PBE predicts that zinc-blende beryllium sulfide (remark: without LO-TO splitting) has a top zone-centre optical mode of 557 cm^-1. PBEsol predicts that half-Heusler lithium zinc phosphide (remark: without LO-TO splitting) has a top zone-centre optical mode of 379 cm^-1. In experiments on it, the highest zone-centre phonon is 363 cm⁻¹ (Raman scattering). PET-OMat-S (machine-learned potential) gives fluorite-type PtGa2 [Fm-3m, cubic] (applied [110]–[001] shear of +2.25%) (remark: without LO-TO splitting) a top zone-centre optical mode of 152 cm^-1. PET-OMAD-S (machine-learned potential) gives tetragonal WTaAl2 [P4/mmm, tetragonal] (remark: without LO-TO splitting) a top zone-centre optical mode of 321 cm^-1. LDA predicts that trigonal ScAlAs2 [P3m1, trigonal] (remark: without LO-TO splitting) has a top zone-centre optical mode of 331 cm^-1. PET-OMAD-S (machine-learned potential) gives tetragonal Rh2CuAl [P4/mmm, tetragonal] (remark: without LO-TO splitting) a top zone-centre optical mode of 311 cm^-1. PBEsol predicts that Cs3Bi [Fm-3m] (remark: without LO-TO splitting) has a top zone-centre optical mode of 63 cm^-1. PET-OMat-S (machine-learned potential) predicts that Ga2AlPSb2 [I-4m2] (remark: without LO-TO splitting) has a top zone-centre optical mode of 340 cm^-1. PBEsol predicts that hexagonal ordered MoAs0.5Sb0.5 [P-6m2, hexagonal] (remark: without LO-TO splitting) has a top zone-centre optical mode of 283 cm^-1. PBEsol predicts that rhombohedral GaBP2 [R3m, rhombohedral] (remark: without LO-TO splitting) has a top zone-centre optical mode of 722 cm^-1. PBEsol predicts that rhombohedral potassium niobate [R3m, rhombohedral] (-2.25% (0001) biaxial strain) (remark: without LO-TO splitting) has a top zone-centre optical mode of 598 cm^-1. When unstrained KNbO3 (R3m) is measured, the highest zone-centre phonon is 600 cm⁻¹ (A1(TO) frequency). PBEsol gives trigonal Al3NP2 [P3m1, trigonal] (+0.8% (11-20) biaxial strain) (remark: without LO-TO splitting) a top zone-centre optical mode of 657 cm^-1. vdW-DF-C09 predicts that Tl [P63/mmc] (remark: without LO-TO splitting) has a top zone-centre optical mode of 90 cm^-1. PBEsol gives rock-salt cesium fluoride [Fm-3m, cubic] (1 GPa) (remark: without LO-TO splitting) a top zone-centre optical mode of 132 cm^-1. Experiment gives CsF (Fm-3m) a highest zone-centre phonon of 127 cm⁻¹ (film, far-infrared transmission). PBEsol predicts that tetragonal PdNiSi4 [P4/mmm, tetragonal] (remark: without LO-TO splitting) has a top zone-centre optical mode of 368 cm^-1. PBEsol gives B2 nickel monoaluminide [Pm-3m, cubic] (remark: without LO-TO splitting) a top zone-centre optical mode of 304 cm^-1. PBEsol predicts that rock-salt potassium bromide (remark: without LO-TO splitting) has a top zone-centre optical mode of 115 cm^-1. When KBr (Fm-3m) is measured, the highest zone-centre phonon is 115 cm⁻¹ (film, far-infrared transmission). PBEsol predicts that monoclinic NbMo3 [P2/m, monoclinic] (remark: without LO-TO splitting) has a top zone-centre optical mode of 264 cm^-1. PBEsol predicts that tetragonal Ir3Ag [P4/mmm, tetragonal] (remark: without LO-TO splitting) has a top zone-centre optical mode of 213 cm^-1. PET-OMat-S (machine-learned potential) predicts that tetragonal IrCuAl2 [P4/mmm, tetragonal] (remark: without LO-TO splitting) has a top zone-centre optical mode of 370 cm^-1. PBEsol predicts that hcp cadmium (+1.6% uniaxial strain parallel to [0001]) (remark: doubtful; without LO-TO splitting) has a top zone-centre optical mode of 87 cm^-1. r2SCAN predicts that beta-Sn [I41/amd] (+1.5% biaxial strain in the (001) plane) (remark: without LO-TO splitting) has a top zone-centre optical mode of 115 cm^-1. Experimentally, unstrained Sn (beta-Sn, body-centred tetragonal, I41/amd) has a highest zone-centre phonon of 125.1 cm⁻¹ (300 K, Raman scattering). r2SCAN predicts that tetragonal WCo2Al [P4/mmm, tetragonal] (remark: without LO-TO splitting) has a top zone-centre optical mode of 369 cm^-1. PBE predicts that antiperovskite Sc3InN [Pm-3m, cubic] (remark: without LO-TO splitting) has a top zone-centre optical mode of 459 cm^-1. PBEsol predicts that tetragonal YGaN2 [I-42d, tetragonal] (remark: without LO-TO splitting) has a top zone-centre optical mode of 633 cm^-1. PBEsol gives ceria (CeO2) [Fm-3m] (at 4 GPa) (remark: without LO-TO splitting) a top zone-centre optical mode of 449 cm^-1. In the lab, CeO2 (fluorite, Fm-3m) at ambient pressure shows a highest zone-centre phonon of 465 cm⁻¹. PBEsol predicts that wurtzite indium antimonide (Cmc2₁ starting structure) (remark: without LO-TO splitting) has a top zone-centre optical mode of 175 cm^-1. In the lab, InSb (zinc blende, F-43m) shows a highest zone-centre phonon of 180 cm⁻¹ (Raman spectroscopy). PBEsol gives half-Heusler VCoSn [F-43m, cubic] (remark: without LO-TO splitting) a top zone-centre optical mode of 268 cm^-1. PET-OMAD-S (machine-learned potential) gives tetra-auricupride (AuCu) (9 GPa) (remark: without LO-TO splitting) a top zone-centre optical mode of 227 cm^-1. PBEsol predicts that rock-salt zirconium carbide (+1.5% (001) biaxial strain) (remark: without LO-TO splitting) has a top zone-centre optical mode of 463 cm^-1. In experiments on unstrained ZrC (Fm-3m), the zone-centre TO phonon is 13 THz, or 434 cm⁻¹ (zone-centre optical mode, TO and LO not distinguished). SCAN predicts that antifluorite Mg2Sn [Fm-3m] (remark: without LO-TO splitting) has a top zone-centre optical mode of 221 cm^-1. When Mg2Sn (Fm-3m) is measured, the highest zone-centre phonon is 221 cm⁻¹ (antifluorite, ceramic, 300 K, Raman spectroscopy). PET-OMAD-S (machine-learned potential) predicts that trigonal CdHgZnTe3 [P3m1, trigonal] (remark: without LO-TO splitting) has a top zone-centre optical mode of 179 cm^-1.